Compound & Space group & Case & lab value & Theory & Remark & Result \\
\hline
GaAl3O6 & Ia-3 & - & GaAl3O6 (alloy, R-3c): band gap = 7.88 eV (film, XPS energy-loss onset) & hybrid DFT (HSE06) & - & calculated least direct gap 6.36 eV \\
monoclinic Zn$_4$SiO$_6$ & P2$_1$ & - & - & DFT (r2SCAN) & - & calculated least direct gap 2.43 eV \\
Sb2Te3 & Pnma & no spin & - & r2SCAN+rVV10 & - & calculated least direct gap 0.55 eV \\
tetragonal CuCd$_2$AlTe$_4$ & I$\bar{4}$2m & - & - & hybrid DFT (HSE06) & - & calculated least direct gap 1.84 eV \\
rhombohedral Sc$_6$IrO$_{12}$ & R$\bar{3}$ & - & - & hybrid DFT (HSE06) & - & calculated least direct gap 2.13 eV \\
rhombohedral Sr$_2$PrY$_2$As$_4$Br & R$\bar{3}$m & - & - & hybrid DFT (HSE06) & 4f levels left out & calculated least direct gap 1.19 eV \\
hexagonal GaSiSbTe & P$\bar{6}$m2 & - & - & hybrid DFT (HSE06) & - & calculated least direct gap 1.48 eV \\
orthorhombic CuAsS$_2$ & Pnma & - & - & hybrid DFT (HSE06) & - & calculated least direct gap 1.20 eV \\
GdCuO2 & R-3m & - & - & hybrid DFT (HSE06) & - & calculated least direct gap 4.01 eV; density 6.52 g/cm³; energy above competing phases -15 meV/atom \\
tetragonal MnAlSi & P4/nmm & - & - & DFT (r2SCAN) & - & calculated least direct gap 1.20 eV \\
monoclinic Tl$_2$Si$_2$O$_7$ & C2/m & - & - & hybrid DFT (HSE06) & - & calculated least direct gap 3.18 eV \\
CsRbCdSiSe4 & Pca21 & - & - & hybrid DFT (HSE06) & - & calculated least direct gap 3.04 eV \\
cristobalite-type BAsO4 & I-4 & - & density = 3.64 g/cm³ & hybrid DFT (HSE06) & - & calculated least direct gap 7.42 eV; calculated band gap with spin-orbit coupling 6.96 eV; density 3.56 g/cm³; energy above competing phases -73 meV/atom \\
rhombohedral ZnInGa$_3$ON$_4$ & R3m & - & - & hybrid DFT (HSE06) & - & calculated least direct gap 1.70 eV \\
rhombohedral BiTa$_3$S$_6$ & R$\bar{3}$c & - & - & hybrid DFT (HSE06) & - & calculated least direct gap 0.18 eV; density 7.65 g/cm³ \\
Ca2NbMoO6 & P21/c & - & - & r2SCAN+U & - & calculated least direct gap 2.16 eV \\
monoclinic InGa$_3$S$_5$ & P2$_1$ & - & - & r2SCAN+rVV10 & - & calculated least direct gap 2.05 eV \\
hexagonal BaZnH(BO$_3$) & P$\bar{6}$ & - & - & hybrid DFT (HSE06) & - & calculated least direct gap 5.08 eV; density 4.69 g/cm³; energy above competing phases 57 meV/atom \\
tetragonal LaBiO$_2$Se & I4$_1$/amd & - & - & hybrid DFT (HSE06) & - & calculated least direct gap 2.82 eV; density 7.89 g/cm³ \\
trigonal ZnSnN$_2$ & P3m1 & - & - & hybrid DFT (HSE06) & - & calculated least direct gap 2.05 eV; density 7.27 g/cm³; energy above competing phases 172 meV/atom \\
orthorhombic Cs$_2$CdGeO$_4$ & Pca2$_1$ & - & - & hybrid DFT (HSE06) & - & calculated least direct gap 4.25 eV \\
cubic Ba$_2$Pb & Fm$\bar{3}$m & - & - & DFT (r2SCAN) & - & calculated least direct gap 0.30 eV \\
tetragonal Ba$_4$PdAs$_2$ & I$\bar{4}$2d & - & - & hybrid DFT (HSE06) & - & calculated least direct gap 0.93 eV \\
trigonal Ba$_2$MgF$_6$ & P$\bar{3}$m1 & - & - & r2SCAN0 & - & calculated least direct gap 11.17 eV; density 5.41 g/cm³; energy above competing phases 8 meV/atom \\